Calculated properties

Within DFT (r2SCAN), ordered Hf0.5Zr0.5Ge in R-3m (keeping the HfTiGe2 lattice) is found to have a ρab (phonon-limited, 300 K) of 26.75 μΩ cm, a phonon-limited resistivity along the c axis at 300 K of 22.49 μΩ cm, an electron-phonon coupling strength λ of 0.184 and a mean free path of electrons at 300 K of 15.09 nm. Within DFT (PBEsol), Pt3Zn in P4/mmm is found to have a ρab (phonon-limited, 300 K) of 8.888 μΩ cm, a phonon-limited resistivity along the c axis at 300 K of 18.71 μΩ cm, an electron-phonon coupling strength λ of 0.400 and a mean free path of electrons at 300 K of 8.463 nm. Within DFT (r2SCAN), barium metal-I ((001) plane strained biaxially by +3%, remaining dimensions unchanged) is found to have a ρab (phonon-limited, 300 K) of 26.00 μΩ cm, a phonon-limited resistivity along the c axis at 300 K of 27.03 μΩ cm, an electron-phonon coupling strength λ of 0.208 and a mean free path of electrons at 300 K of 15.25 nm. Experiment gives unstrained Ba (Im-3m) a resistivity of 33.2 μΩ cm (polycrystal, 293 K, handbook value). Experiment gives unstrained Ba (bcc, Im-3m) a resistivity of 36 μΩ cm (273 K). Ta4SnC2As in P-6m2 was studied in DFT (r2SCAN), where its ρab (phonon-limited, 300 K) equals 21.32 μΩ cm, its phonon-limited resistivity along the c axis at 300 K equals 46.18 μΩ cm, its electron-phonon coupling strength λ equals 0.536 and its mean free path of electrons at 300 K equals 5.623 nm.